First-principles data

HSE06@PBE predicts that alpha-BiI (C2/m) (started as C2/m (form 2)) has a calculated bandgap energy of 0.92 eV. In the lab, it shows a band gap of 0.17 eV (roughly, a direct gap, at 80 K, by angle-resolved photoemission, on a single crystal). MS2 gives zinc-blende CdTe (F-43m) a volume of 34.2 Å³ per atom. Measurements on it find a volume of 34.01 Å³/atom (diffraction). PBEsol predicts that monoclinic Sc₃AlO₆ (Cm, #8) has a directionally averaged hole effective mass (harmonic mean) of 2.334 m₀. PBEsol predicts that orthorhombic Ru₅Si₃ (Pbam, #55) ((001) in-plane biaxial strain of -0.8%) has an elastic strain energy of 2.324 meV per atom and an avg. in-plane stress (+ = tension) of -3.392 GPa. PBE+D3(BJ) predicts that trigonal ordered W₀.₇₅Mo₀.₂₅S₀.₅Se₁.₅ (P3m1, #156) has a formation energy from the elements of -0.68 eV/atom. r2SCAN predicts that TiOsP (P-62m) (-1% biaxial strain in the (10-10) plane) has a cell length c of 3.671 Å, a volumetric mass density of 10.87 g/cc, a ⟨dNN⟩ of 2.443 Å, a minimum distance from Os to its nearest neighbors of 2.357 Å, a longest Os bond length in the first coordination shell of 2.931 Å and a relative change in the (10-10) interplanar spacing of 0.798 %. As measured, unstrained TiOsP (P-62m) has a = 6.285, c = 3.625 Å (powder X-ray diffraction). PBE gives BaSrTi2O6 (Fm-3m) (+1% uniaxial strain along [110]) an electron effective mass of 0.60 m₀. PET-OMAD-S (machine-learned potential) predicts that monoclinic PtPd₃Ge₂Si₂ (Pm, #6) (pressure: 2 GPa) has a volume of 15.1 Å³ per atom.